Within PBEsol, NbNi2Al in P63/mmc is found to have a density of states within about 0.4 eV of the Fermi level of 0.569 states/eV per atom.
stannite Cu2HgSiTe4 in I-42m was studied in r2SCAN, where its formation energy equals -0.2 eV per atom.
NH4At(1 1 0) in #215 (d_slab = 12.3 Å) was studied in HSE06, where its ionization energy equals 5.4 eV.
Within HISS, the (100) surface of CdC4N2H4Cl2 in C2/m (5.8 Å film) is found to have a computed smallest direct gap of 4.262 eV.
A substitutional Ir impurity at the Co site (IrCo) in CuNiCoSi in #216 (1-in-8 replacement) was studied in HISS (remark: doubtful), where its net spin moment of the cell equals 11.93 μB and its largest spin moment on one atom equals 1.786 μB.
Within PBEsol, Al3AgTi2(11-20) in #156 (d_slab = 5.8 Å) is found to have a surface energy of 1.4 J/m².
Zr3S3Se2Te in P3m1 was studied in TM (remark: doubtful), where its density of states within about 0.4 eV of the Fermi level equals 0.226 states/eV per atom.
Within r2SCAN+D3(BJ), a neutral missing Br atom (VBr) (site 6 of 6) in YLi2CsBr6 in #1 (relative to the pure elements, supercell of 30 atoms) (remark: doubtful: it includes the strain energy of another functional's geometry) is found to have a formation energy of 4.5 eV.
Within r2SCAN, Al3NiRh2 in #123 is found to have a formation energy of -1.0 eV per atom.
Within HSE06, AuAg3S2(0 1 0) in #72 (d_slab = 12.7 Å) is found to have a computed band gap of 2.1 eV.
A substitutional Sn impurity at the Ga site (SnGa) (site 2 of 2) in ordered Ga0.25Al0.75As in #156 (25% Sn doping) was studied in B3LYP (remark: doubtful), where its net spin moment of the cell equals 0.500 μB and its largest spin moment on one atom equals 0.088 μB.
The (110) surface of Zr6N5 in C2/m (9.3 Å film) was studied in HISS, where its computed band gap equals 0.0 eV.
Within SevenNet-0 (machine-learned potential), CoTi3(1 0 0) in #44 (d_slab = 7.1 Å) (remark: doubtful) is found to have a surface energy of 2.0 J/m².
PtTeCl2 in P21/m was studied in DD-RSH-CAM, where its computed widest gap near the Fermi level equals 2.355 eV and its computed gap between filled and empty levels equals 2.355 eV.
A substitutional Rh impurity at the Si site (RhSi) in bismuth orthosilicate in #220 (1-in-6 replacement) was studied in revM11 (remark: doubtful), where its computed widest gap near the Fermi level equals 7.959 eV. In experiments on undoped Bi4Si3O12 (I-43d), the optical gap is 4.35 eV (single crystal, transmission cut-off wavelength).
Within PBEsol, AgScSe2 in #19 is found to have a volume of 21 Å³ per atom.
A substitutional Sb impurity at the S site (SbS) in Ba2SH2 in #164 (1-in-6 replacement) was studied in PBEsol, where its substitution energy equals 3.8 eV.
HgAg2GeS2Te2(1 1 0) in #42 (d_slab = 6.0 Å) was studied in PBEsol, where its mean distance to the nearest neighbour equals 2.378 Å, its distance between the film's outermost nuclei equals 5.952 Å and its shortest distance between two atoms equals 2.179 Å.
Within r2SCAN, neutral Ta on the Cu site (TaCu) in Cu2TaTiGe4 in #99 (relative to the pure elements, supercell of 32 atoms) is found to have a formation energy of 1.5 eV.
Within PBEsol, the (11-20) surface of SrPdF6 in R-3m (10.9 Å film) is found to have a surface energy of 0.2 J/m².
Within vdW-DF-cx, a substitutional S impurity at the Cl site (SCl) (site 1 of 2) in Rb4HCl3 in #65 (1-in-12 replacement) is found to have a net spin moment of the cell of 1 μB and a largest spin moment on one atom of 0.688 μB.
SnSrTeO6(11-20) in #149 (d_slab = 5.3 Å) was studied in r2SCAN, where its electron affinity equals 3.9 eV.
Within LDA, a thin film exposing the (100) face of AlMo (thickness ~8 Å, Pt replacing the outermost Al atoms) is found to have a density of states within about 0.2 eV of the Fermi level of 0.556 states/eV per atom.
TcSrO3(1 0 0) in #12 (d_slab = 6.1 Å) was studied in HISS, where its ionization energy equals 4.4 eV.
Cl substituting for N in w-BN in P63mc (1 in 36) was studied in r2SCAN, where its computed widest gap near the Fermi level equals 4.400 eV and its computed gap between filled and empty levels equals 0.000 eV. Measurements on undoped BN (phase not stated) find a band gap of 6.4 eV (300 K, indirect).
ordered PbSnSe0.5S0.5Te in #25 was studied in MS2 (remark: doubtful: the cell and its end members may not have kept one structure), where its energy of mixing from PbSnSeTe and PbSnSTe in the Pmm2 structure equals 5.481 meV/atom.
Within PBEsol+DMFT, NbTi3(0 1 0) in #38 (d_slab = 6.3 Å) is found to have a largest lasting moment of a d shell in the paramagnet of 0.406 μB, a largest instantaneous moment of a d shell of 1.883 μB and a mass enhancement of the quasiparticles of 1.286.
Bi2GaZr6(10-10) in #189 (d_slab = 19.9 Å) was studied in PBEsol, where its density of states within about 0.2 eV of the Fermi level equals 0.768 states/eV per atom.
MnNbTaB4(0 1 0) in #44 (d_slab = 6.4 Å) was studied in PBEsol, where its surface energy equals 3.8 J/m².
A thin film exposing the (11-20) face of Au2MgBa (≈14-Å-thick layer with the outermost Au substituted by Pd, indices in the ordered crystal's lattice basis) was studied in r2SCAN, where its density of states within about 0.2 eV of the Fermi level equals 0.373 states/eV per atom.
Within optB86b-vdW, HfScP2 in #141 is found to have a computed band gap of 0.0 eV.
Within r2SCAN, HgCd3Zn2S4Se2 in #1 is found to have an electron effective mass of 0.12 electron masses.